Task: estimate the rev-vdW-DF2 result for BePbF4 [Pnma] (at 2 GPa).
Answer: lattice parameter along the a axis 8.547 Å, cell parameter along the b axis 5.399 Å, unit cell dimension c 6.947 Å, theoretical density 6.055 g/cm³, average nearest-neighbour interatomic distance 1.688 Å and shortest Pb–neighbor distance in the first coordination shell 2.351 Å
In the lab, BePbF4 (Pnma) shows a = 8.435, b = 5.341, c = 6.875 Å (diffraction, on the paper's own axes).

Task: estimate the PET-OMat-S (machine-learned potential) result for AlSb [Cmcm] (-3% uniaxial strain along [010]) (remark: without LO-TO splitting).
Answer: top zone-centre optical mode 235 cm^-1
In experiments on unstrained AlSb (F-43m), the highest zone-centre phonon is 319 cm⁻¹ (infrared reststrahlen reflectivity).